Q: What does GGA-PBEsol give for TaNb$_5$N$_6$ in P$\bar{6}$2m (+1.6% (0001) biaxial strain)?
A: The atomic volume is 10.7 Å³/atom.

As measured, NbC (Fm-3m) has a volume of 11.16 Å³/atom (diffraction).
Task: estimate the GGA-PBE result for NbC in P$\bar{6}$m2.
Answer: atomic volume 11.6 Å³/atom

When InNbO4 (P2/c) at ambient pressure is measured, the volume is 11.96 Å³/atom (diffraction).
Task: estimate the GGA-PBEsol result for InNbO$_4$ in Cmmm (P = 15 GPa).
Answer: atomic volume 11.5 Å³/atom

In the lab, HfOs (Pm-3m) shows a volume of 16.99 Å³/atom (diffraction).
Q: What does rSCAN give for B2 HfOs?
A: The atomic volume is 17.1 Å³/atom.

Experimentally, Sb (R-3m) has a volume of 30.14 Å³/atom (diffraction).
Q: What does r2SCAN meta-GGA give for rhombohedral Sb?
A: The atomic volume is 31.5 Å³/atom.

Q: What does MACE-MPA-0+D3(BJ) (machine-learned potential) give for Ce$_2$ZrO$_6$ in P$\bar{3}$m1?
A: The atomic volume is 12.6 Å³/atom.

Task: estimate the GGA-PBEsol result for Ru$_2$PtNi in P4/mmm (under uniaxial strain of +1.2% in the [100] direction).
Answer: atomic volume 13.2 Å³/atom

In experiments on Au (Fm-3m), the volume is 16.88 Å³/atom (293 K, diffraction).
Task: estimate the PET-OMAD-S (machine-learned potential) result for Au.
Answer: atomic volume 16.9 Å³/atom

Q: What does SevenNet-l3i5 (machine-learned potential) give for Na$_3$In$_2$F$_5$ in I4/mmm?
A: The atomic volume is 17.9 Å³/atom.

Task: estimate the PET-MAD-S 1.6 (machine-learned potential) result for ordered In0.25Ga0.25Al0.5P0.75As0.25 in Amm2 (Amm2 configuration, 100% heteroatomic pairs).
Answer: atomic volume 22.2 Å³/atom

Q: What does GGA-PBE give for CoNiCu$_2$ in Pmm2 (under uniaxial strain of +1.5% in the [001] direction)?
A: The atomic volume is 11.6 Å³/atom.

Q: What does MACE-MPA-0 (machine-learned potential) give for ScSr2TaO6 in Pmm2?
A: The atomic volume is 13.8 Å³/atom.

Experimentally, unstrained Ag2O (Pn-3m) has a volume of 17.50 Å³/atom (diffraction).
Task: estimate the r2SCAN meta-GGA result for anti-CdI2-type Ag$_2$O (under uniaxial strain of +2% in the [11$\bar{2}$0] direction).
Answer: atomic volume 14.3 Å³/atom

Task: estimate the PET-MAD-S 1.6 (machine-learned potential) result for InGaS3 in P63/mmc.
Answer: atomic volume 21.2 Å³/atom

Q: What does MACE-MPA-0 (machine-learned potential) give for HfC in R3m?
A: The atomic volume is 15.8 Å³/atom.

As measured, SiO2 (P41212) has a volume of 14.35 Å³/atom (diffraction).
Task: estimate the r2SCAN meta-GGA result for α-cristobalite SiO$_2$ in P4$_1$2$_1$2.
Answer: atomic volume 14.4 Å³/atom